compound	symmetry	system	method	remark	result	measured
GaAlP2	P3m1	at 8 GPa	r2SCAN	-	lowest optical phonon frequency at Γ (imaginary shown as negative) 64.28 1/cm	-
Cs6V2O7 (cesium vanadium oxide)	P21/c	-	PBE+U	-	volume per atom 25.0 Å³/atom	-
Ga2InAs2Sb	I-4m2	-	PET-OMat-S (machine-learned potential)	without LO-TO splitting	maximum zone-center phonon frequency (no LO-TO splitting) 226 1/cm	-
Sn5O6 (tin oxide)	P21/c	uniaxial [001] strain of +1.2%	vdW-DF-cx	-	CBM effective mass 0.66 m₀	-
beta-indium(II) selenide	-	-	MACE-MPA-0+D3(BJ) (machine-learned potential)	-	lowest optical phonon frequency at Γ (imaginary shown as negative) 16.33 1/cm	-
monoclinic hafnium(IV) oxide	-	-	PBE0@PBE	-	calculated band gap Eg 6.57 eV	band gap = 5.9 eV
TaVN2	Imm2	-	PW91	-	volume per atom 9.9 Å³/atom	-
ordered Sc0.25Ga0.5Al0.25N	P-42m	-	PBEsol	-	theoretical density 4.689 g/cm³; average nearest-neighbour interatomic distance 1.942 Å; lattice parameter a 4.579 Å; c 4.516 Å; mean distance d_avg of the 4 nearest atoms from the Sc site 2.052 Å	-
LuCoMnSi2 (lutetium cobalt manganese silicide)	I-4m2	-	LAK	-	DOS near EF (about ±0.2 eV) 0.430 states/eV per atom; DOS spin polarization near EF 55.33 %; maximum spin magnetic moment on a single atom 3.003 μ_B	-
ordered Hf0.25Zr0.25Ti0.5O2	C2/m	under biaxial strain of +1% in the (100) plane	PBE	-	calculated band gap Eg 2.13 eV	-
Co-Ru compound CoRu	P21/m	fixed CoFe cell	PBEsol	-	average nearest-neighbour interatomic distance 2.376 Å; mean distance d_avg of the 8 nearest atoms from the Ru site 2.459 Å	-
ordered Sc0.5In0.5N	P4/mmm	-	GW (G₀W₀@PBEsol)	-	calculated band gap Eg 1.10 eV	-
Mn3AlC (manganese aluminum carbide)	Pm-3m	without spin polarization	LDA	doubtful: it includes the strain energy of another functional's geometry	energy difference ΔE with respect to the ferromagnetically initialised state 129.4 meV per Mn atom	-
TaNbV2O10	Pm	-0.5% biaxial strain in the (100) plane	PBE	-	volume per atom 16.0 Å³/atom	-
ordered In0.25Ga0.75Se0.75S0.25	P3m1	under biaxial strain of -1.6% in the (0001) plane	PBE+D3(BJ)	-	lattice parameter a 3.727 Å; c 16.14 Å; theoretical density 5.071 g/cm³; average nearest-neighbour interatomic distance 2.476 Å; shortest S–neighbor distance in the first coordination shell 2.385 Å; longest center-to-vertex distance in the S coordination polyhedron 2.385 Å	-
Na2ReCl6 (sodium rhenium chloride)	Fm-3m	-	PBE0@PBE	-	net spin moment 0.33 μB per atom	-